Calculations on Ni2Pd3 [P-1, No. 2] with r2SCAN yield a net magnetic moment μ of 0.6 μ_B/atom.
Calculations on indium monoxide (InO) [I4/mmm, No. 139] with r2SCANh yield a static εr of 10.
With HSE06, we obtain for NaCuO2 [C2/m] (temperature: 300) a c-axis lattice thermal conductivity at room temperature from the Boltzmann transport equation with HSE06 of 5.03 W/mK.
With spin-polarised G0W0 from r2SCAN, we obtain for lepidocrocite (iron oxyhydroxide) [Cmc2_1, No. 36] (start: r²SCAN) a G0W0 quasiparticle energy of the lowest unoccupied d level measured from EC (r2SCAN start) of 0.00 eV.
Calculations on Ba5Ca2Rh3 [Cmc2_1, No. 36] with r2SCAN yield a crystal density of 5.15 g/cm3, a ΔE vs. competing phases of 65 meV per atom, a cohesion energy of 3.27 eV/atom and a N(EF) of 0.61 per eV per atom.
Calculations on Sc3In3Te4I4 [R3m, No. 160] with HSE06 yield a calculated Eg^dir of 1.18 eV.
Calculations on HgSb2S4 [C2/m] with DD-r2SCANH with spin-orbit coupling yield a DD-r2SCANH minimum direct gap minus fundamental gap of 0.02 eV.
Calculations on Li2TiS3 [P-1, No. 2] with r2SCAN yield a mean atomic volume of 16 Å³ per atom.
With anisotropic Eliashberg theory in r2SCAN, we obtain for Heusler DyPd2Sn an anisotropic Eliashberg Tc (r2SCAN) of 5.8 K.
With r2SCAN+rVV10, we obtain for Sc2Ge2Se5 [P-3m1, No. 164] a mean atomic volume of 23 Å³ per atom.
With Boltzmann equation in r2SCAN, we obtain for La2W3O12 [C2/c] (temperature: 300) a minimum principal component of κph(300 K) from the BTE at the r²SCAN level of 1.46 W/mK, a lattice thermal conductivity anisotropy ratio κ_max/κ_min at room temperature (BTE, r2SCAN) of 1.28, a mean phonon Γ/ω (r2SCAN, 300 K) of 2.9 % and an off-diagonal share of the lattice thermal conductivity at room temperature from r2SCAN Boltzmann transport of 21.52 %.
Calculations on FeAlV2O8 [P-1, No. 2] with r2SCAN+U yield a maximum on-site magnetic moment of 3.93 Bohr magnetons, a volume magnetization μ0M of 0.00 T and a lowest energy among non-FM spin configurations, referenced to FM of -7 meV per magnetic atom.
Calculations on CaZr(AsO4)2 [I-4m2, No. 119] with r2SCAN yield an E_form of -2.4 eV/atom.
Calculations on Zn4Se5 [C2, No. 5] with HSE06 yield a calculated Eg^dir of 2.28 eV.
Calculations on C49 hafnium disilicide (131) [Cmcm, No. 63] with r2SCAN yield a surface energy per unit area of 1.6 J m-2.
With Boltzmann equation in r2SCAN+U, we obtain for vanadium monoxide (VO) [P6_3/mmc, No. 194] (temperature: 300) a mean phonon Γ/ω at room temperature (r2SCAN+U BTE) of 0.69 % and a relative contribution of phonon coherences to the lattice thermal conductivity at room temperature (BTE, r2SCAN+U) of 0.19 %.
Calculations on Na3CaFe2(PO4)3 [C2/m, No. 12] with r2SCAN+U yield a crystal density of 3.46 g/cm3 and a ΔE vs. competing phases of 20 meV per atom.
Calculations on Sn3SbAs2 (310) [I4/mmm, No. 139] with r2SCAN+rVV10 yield an electron work function of 4.5 eV.
With r2SCAN, we obtain for the (100) surface of In4AsSe3 [Pm-3m] a surface energy per unit area of 0.3 J m-2.
Calculations on Pd5CuHg3 [P6_3/mcm, No. 193] with r2SCAN yield a net magnetic moment μ of 0.0 μ_B/atom.
With HSE06+D3, we obtain for BaGa2Sb2 [Pnma, No. 62] an E_form of -0.6 eV/atom.
With r2SCAN, we obtain for Sc2BiS [R-3m, No. 166] a bulk modulus K of 80 GPa.
With r2SCAN, we obtain for Sc8MgRu12Sn3 (001) [I4/mmm, No. 139] a surface energy per unit area of 2.0 J m-2.
Calculations on Rb2WO2F4 [Ama2, No. 40] (temperature: 300) with Boltzmann equation in r2SCAN yield a ⟨Γ/ω⟩ (phonon BTE, r2SCAN, 300 K) of 10.10 %.
Calculations on ScSbO4 [Cmmm] with r2SCAN yield a r2SCAN full-QHA average linear CTE at room temperature of 4.2 ppm/°C, a degree of cancellation of the positive thermal expansivity contribution by negative-γ phonon modes at room temperature (r2SCAN meta-GGA) of 12 % and a ratio of lattice thermal conductivity to coefficient of linear thermal expansion at room temperature (r2SCAN) of 8.13 MW/m.
With r2SCAN, we obtain for BaCaSn2Te2O12 [P312, No. 149] a mean atomic volume of 15 Å³ per atom.
Calculations on strontium cyanamide (SrCN2) [Pnma, No. 62] with r2SCAN+rVV10 yield a mean atomic volume of 17 Å³ per atom. Measurements on SrCN2 (R-3m) find a volume of 17.12 Å³/atom (293 K, diffraction).
With HSE06 with spin-orbit coupling where it matters, averaged at 300 K, over all directions, we obtain for BeRe2O8 [P-3m1] a HSE06 mean hole effective mass mh* of 3.28 m_0.
With r2SCAN+rVV10, we obtain for the (100) surface of IrTe3 [P21/c] a surface energy per unit area of 0.2 J m-2.
Calculations on Ba3Al2Sb4 [Fdd2, No. 43] with r2SCAN yield a crystal density of 5.12 g/cm3, a ΔE vs. competing phases of 153 meV per atom and a cohesion energy of 3.41 eV/atom.
With r2SCAN, we obtain for KSrBi [Pnma, No. 62] a mean atomic volume of 42 Å³ per atom.
Calculations on NaLiTa2O4 [P-3m1, No. 164] with r2SCAN yield a calculated band gap Eg of 2.0 eV.